Simulation summary

Crystal & Symmetry & Case & Method & Remark & Result & expt. \\
\hline
wurtzite Si$_{0.5}$Ge$_{0.5}$ & P6$_3$mc & - & PBE & - & volume 21.9 Å³/atom & - \\
Ge$_4$BiSb$_3$Se$_{10}$ & Pm & - & PBEsol & - & mean distance from Sb to its 6 nearest neighbours 2.859 Å; mean distance from Bi to its 6 nearest neighbours 2.917 Å & - \\
ordered Na$_{0.75}$Li$_{0.25}$S & P-6m2 & - & HSE06 & - & calculated band gap 2.31 eV & - \\
wurtzite AlN & P63mc & - & PBE0@PBE & - & calculated band gap 6.18 eV & band gap 6.02 eV (wurtzite, 298 K) \\
PtPdCo$_2$Si$_3$Ge & Pm & - & PBE & - & energy of formation -0.52 eV/atom & - \\
hexagonal close-packed La(0001) & - & 15.2 Å film & PBE & - & work function 3.16 eV & La (A3 (hexagonal), P63/mmc): work function 3.3 eV (thermionic emission) \\
GeTi2VO8 & Cmm2 & neutral Ge-on-Ti antisite (site 1 of 2), 24-atom cell & HSE03 & doubtful & calculated widest gap near the Fermi level 2.529 eV & - \\
TaNb$_2$AsP$_2$ & Cm & - & r²SCAN & doubtful: it includes the strain energy of another functional's geometry & energy of mixing from Nb3AsP2 and Ta3AsP2 in the Cm structure -0.114 meV/atom & - \\
PbGe3 & P-4m2 & - & PBE & - & lattice constant a 4.290 Å; lattice constant c 6.189 Å & - \\
Li$_2$GeO$_3$ & Cmc2$_1$ & - & PBEsol & - & lattice constant a 9.616 Å; lattice constant b 5.464 Å; lattice constant c 4.852 Å; density 3.505 g/cm³; mean distance to the nearest neighbour 1.809 Å; shortest distance between two atoms 1.722 Å & a = 9.634, b = 5.481, c = 4.843 Å (diffraction, on the paper's own axes), density 3.5 g/cm³ (single crystal, 293 K, ultrasonic velocity) \\
MnP-type ZrTe(1 0 0) & Pnma & 7.4 Å film & PBE & - & surface energy 0.96 J/m2 & - \\
In-Bi compound In$_7$Bi & P-6m2 & neutral In vacancy defect (VIn) (site 1 of 3), 24-atom cell, In-rich & PBE+D3(BJ) & doubtful: it includes the strain energy of another functional's geometry & defect formation energy 0.40 eV & - \\
In$_3$PAsSb & Cm & neutral Sb-on-As antisite defect (SbAs), 36-atom cell, from the pure elements & PBEsol & - & defect formation energy 0.35 eV & - \\
ordered GaTe$_{0.5}$Se$_{0.5}$ & - & 2D form & PBE & - & mean in-plane Young's modulus of the sheet 58.39 N/m & - \\
CuPt-ordered Ga$_{0.5}$Al$_{0.5}$As(11-20) & R3m & 6.0 Å film & revPBE+D3(BJ) & - & calculated band gap 0.28 eV & - \\
Rh-Co compound RhCo$_4$ & I4/m & - & PBEsol & - & volume 11.2 Å³/atom & - \\
In2O3 & Pbcn & (010) surface, 8.4 Å film & PBEsol & - & ionization energy 6.24 eV & In2O3 (Ia-3): ionisation energy 8.15 eV \\
potassium lanthanum titanium oxide (KLaTiO$_4$) & P4/nmm & (1 0 0) face, 9.5 Å film & r²SCAN & - & mean distance to the nearest neighbour 2.105 Å; distance between the film's outermost nuclei 8.007 Å; shortest distance between two atoms 1.710 Å & - \\
cesium calcium arsenide (Cs$_5$Ca$_2$As$_3$) & I4/mmm & - & PET-MAD-S 1.6+D3(BJ) (machine-learned potential) & - & volume 38.4 Å³/atom & - \\
Pb$_3$SO$_6$ & P2$_1$/m & 2D form, 2 layers & optB88-vdW & - & electron affinity 3.68 eV & - \\
VW2N3 & Amm2 & neutral W vacancy (site 1 of 2), 30-atom cell & vdW-DF-cx & - & density of states within about 0.4 eV of the Fermi level 0.326 states/eV per atom & - \\
zinc-blende AlP(1 1 0) & - & 13.5 Å film & r²SCAN & - & calculated smallest direct gap 1.722 eV & bulk AlP (F-43m): smallest direct gap 3.6 eV (298 K, at zone centre) \\
ordered Cs$_{0.2}$K$_{0.8}$ & C2/m & - & WC & - & volume 67.0 Å³/atom & - \\
CdGeP$_2$ chalcopyrite & - & - & LDA & - & volume 21.6 Å³/atom & volume 22.15 Å³/atom (diffraction) \\
ordered Sn$_{0.5}$Ge$_{0.25}$Si$_{0.25}$ & Pmm2 & As atom occupying a Sn lattice site (AsSn) (next to 2 Ge and 2 Sn), under +0.5% of biaxial strain in the (001) plane ({001} on the underlying tetragonal axes), 25% As & LDA & - & lattice constant a 4.213 Å; lattice constant b 4.266 Å; lattice constant c 5.815 Å; mean distance from the doped site to its 4 nearest neighbours 2.584 Å; change in volume per atom -3.091 % & - \\
rock-salt BaSe & Fm-3m & (110) surface, 13.9 Å film & SCAN & doubtful: it includes the strain energy of another functional's geometry & surface energy 0.68 J/m2 & - \\
platinum zinc germanide (Pt$_3$Zn$_3$Ge$_2$) & Pm & - & PBE & - & density of states within about 0.4 eV of the Fermi level 0.322 states/eV per atom & - \\
Th-Bi compound Th$_5$Bi$_3$ & P6$_3$/mcm & Sr atom occupying a Th lattice site (SrTh) (8-fold site), 1 in 20 & r²SCAN & - & density of states within about 0.4 eV of the Fermi level 1.086 states/eV per atom & - \\
ordered BiTe$_{0.5}$Se$_{0.5}$ & P3m1 & Sn atom occupying a Bi lattice site (SnBi) (site 6 of 6), 5.56% Sn & PBE+D3(BJ) & - & lattice constant a 4.292 Å; lattice constant c 23.48 Å; mean distance from the doped site to its 6 nearest neighbours 3.152 Å; change in volume per atom -0.097 % & - \\
GaAl$_5$PAs$_5$ & P3m1 & neutral P-on-Al antisite defect (PAl) (site 2 of 5), 36-atom cell, from the pure elements & PBE & - & defect formation energy 1.46 eV & - \\
4H-SnS$_2$ & P6$_3$mc & - & PET-OMat-S+D3(BJ) (machine-learned potential) & - & energy of formation -0.55 eV/atom & SnS2 (hexagonal, P-3m1): formation enthalpy -153.6 kJ/mol (298.15 K) \\
body-centered cubic Ta & - & - & PBE & - & volume 18.3 Å³/atom & volume 18.06 Å³/atom (diffraction) \\